DFT results

We ran MACE-MPA-0 (machine-learned potential) on the La₂AuP₂O(110) surface (No. 12) (8.0-Å-thick slab) and found that its surface energy γ is 1.09 J/m2.
When a neutral Mg vacancy in MgPt₂In (No. 139) (supercell of 32 atoms) is calculated with r²SCAN, the density of states N(E) averaged over approximately EF ± 0.4 eV is 0.265 states/eV per atom.
We ran HSE06 on a neutral Zn vacancy (site 1 of 4) in Mg₃Zn₄S₂Se₅ (No. 160) (supercell of 42 atoms) (remark: doubtful: the moment doesn't fit the electron count, so bands are partly filled on this k-mesh) and found that its calculated maximum gap around the Fermi energy is 2.077 eV, its calculated energy gap between occupied and unoccupied states is 0.000 eV, its net magnetic moment of the simulation cell (spin only) is 1 μB and its max. atomic spin moment ms is 0.375 μB.
We ran LDA on a neutral Cd vacancy (site 1 of 2) in MgCd₂Te₃ (No. 4) (supercell of 24 atoms) (remark: doubtful: the moment doesn't fit the electron count, so bands are partly filled on this k-mesh) and found that its net magnetic moment of the simulation cell (spin only) is 0.768 μB and its max. atomic spin moment ms is 0.206 μB.
When a Se substitutional on Bi in a sheet of CuZnBi (1/8 substitution) is calculated with SevenNet-0 (machine-learned potential), the substitution energy E_sub is -0.61 eV.
We ran PBEsol on a Sb substitutional on Te (next to 2 Ba and 2 La) in BaLa₂Te₄ (No. 63) (1/16 substitution) and found that its substitution energy E_sub is 2.25 eV.
We ran HSE06 on MgRhZn (Pm) and found that its density of states N(E) averaged over approximately EF ± 0.4 eV is 0.207 states/eV per atom.
When the M-GdNbO₄(110) surface (14.4-Å-thick slab) is calculated with HSE06, the calculated band gap is 4.99 eV. As measured, bulk GdNbO4 (monoclinic fergusonite, C2/c) has a band gap of 4.93 eV (powder, UV-vis diffuse reflectance).
We ran r2SCAN+SOC on a vanadium substitutional on Pb in PbSe₂ (No. 140) (25% V doping) (remark: doubtful: the moment doesn't fit the electron count, so bands are partly filled on this k-mesh) and found that its calculated energy gap between occupied and unoccupied states is 0.000 eV.
When Ca₂Rh (No. 225) is calculated with r²SCAN, the density of states N(E) averaged over approximately EF ± 0.4 eV is 0.607 states/eV per atom.
When Y3ScIn4 (P4/mmm) is calculated with rMS-RPBEl, the density of states N(E) averaged over approximately EF ± 0.2 eV is 0.560 states/eV per atom.
When a Bi substitutional on Te (site 2 of 2) in BaAg₂Te₂ (No. 62) (1/16 substitution) is calculated with optB86b-vdW, the calculated maximum gap around the Fermi energy is 0.454 eV and the calculated energy gap between occupied and unoccupied states is 0.000 eV.